Task: estimate the DFT-r2SCAN result for pyrochroite manganese(II) hydroxide.
Answer: volume 8.9 Å³ per atom
In the lab, it shows a volume of 8.20 Å³/atom (300 K, diffraction).

Q: What does DFT-PBE give for Cs3LiBS4 in P-1?
A: The magnetic moment is 0.00 μB per atom.

Task: estimate the r2SCAN+rVV10 result for LiFeScS3 in C2/m.
Answer: density 3.37 g/cm³, energy above competing phases 63 meV/atom and cohesive energy 4.81 eV/atom

Task: estimate the DFT-r2SCAN result for sodium hexafluoroniobate in Fm-3m, cubic.
Answer: density 2.63 g/cm³, energy above competing phases -47 meV/atom and cohesive energy 4.96 eV/atom

Q: What does r2SCAN+rVV10 give for LiAl(BH4)4 in I-4, tetragonal?
A: The density is 0.80 g/cm³, the energy above competing phases is 6 meV/atom and the cohesive energy is 3.26 eV/atom.

Task: estimate the DFT-r2SCAN result for Ag2AuCl5 in P-1, triclinic.
Answer: volume 25.5 Å³ per atom

Q: What does DFT-r2SCAN give for magnesium aluminate in Imma, orthorhombic?
A: The theoretical least direct gap is 5.65 eV.

Task: estimate the a test of r2SCAN+U+rVV10's magnetic order (no splitting calculated) result for CsTi2Cl7 in I4_1/amd, tetragonal.
Answer: mean altermagnetic splitting in HSE06 0.000 eV

Q: What does DFT-r2SCAN give for K3Os2Ta2O13 in I4/mmm, tetragonal?
A: The density is 7.18 g/cm³, the energy above competing phases is 122 meV/atom, the cohesive energy is 5.57 eV/atom and the states at Fermi level is 0.32 per eV per atom.

Task: estimate the DFT-r2SCAN result for Co3Be4P in R-3m, rhombohedral.
Answer: theoretical band gap 0.00 eV

Task: estimate the DFT-r2SCAN result for sodium metaphosphate in C2/c, monoclinic.
Answer: formation energy -2.39 eV per atom
Experimentally, NaPO3 (rhombic) has a formation enthalpy of -1220 kJ/mol (298 K).

Task: estimate the DFT-r2SCAN result for NaAl2PS6 in I4/mcm, tetragonal.
Answer: shear modulus 11 GPa and Young's modulus 29 GPa

Task: estimate the DFT-r2SCAN result for CaGe3Se4 in Pm, monoclinic.
Answer: magnetic moment 0.00 μB per atom

Q: What does DFT-r2SCAN give for Cs2Mn3Te4 in Ibam, orthorhombic?
A: The formation energy is -0.97 eV per atom.

Task: estimate the r2SCAN+rVV10 result for Rb3B2Cl9 in P-1.
Answer: magnetic moment 0.00 μB per atom

Q: What does r2SCAN+rVV10 give for Yb3O4Br in Cmcm, orthorhombic?
A: The density is 9.26 g/cm³, the energy above competing phases is 57 meV/atom and the cohesive energy is 5.69 eV/atom.
In the lab, Yb3O4Br (phase not stated) shows a density of 8.367 g/cm³.

Q: What does DFT-PBE give for Cs2CaO2 in Ibam?
A: The theoretical least direct gap is 2.44 eV.

Task: estimate the r2SCAN+rVV10 result for AgTaCl7 in P21/m.
Answer: formation energy -1.26 eV per atom

Q: What does r2SCAN fit to orders, mean field give for Ba2Ca2Fe4O9 in I4/mmm, tetragonal (transition: Néel)?
A: The mean-field Néel temperature by the fit to orders is 993 K.

Q: What does DFT-r2SCAN give for Ba3ZnAl2Si3 in P-62m, hexagonal?
A: The volume is 27.6 Å³ per atom.

Task: estimate the DFT-HSE06 result for NbSBr in Imm2, orthorhombic.
Answer: theoretical least direct gap 0.85 eV

Q: What does r2SCAN+U fit to orders give for Ac2NiMnO6 in R-3, rhombohedral (transition: Curie)?
A: The mean-field Curie temperature by the fit to orders is 497 K, the Curie-Weiss temperature by the fit to orders is 461 K, the magnon bandwidth by the fit to orders is 239 meV and the spin-wave stiffness by the fit to orders is 191 meV Å².

Q: What does r2SCAN+U+rVV10 give for cobalt(II) iodide in Pnnm, orthorhombic?
A: The largest atomic moment is 2.60 μB, the magnetisation is 0.00 T and the lead of parallel spins over the best other order is -41 meV per magnetic atom.

Task: estimate the DFT-PBE result for Y2ReIr3B4 in C2.
Answer: bulk modulus 191 GPa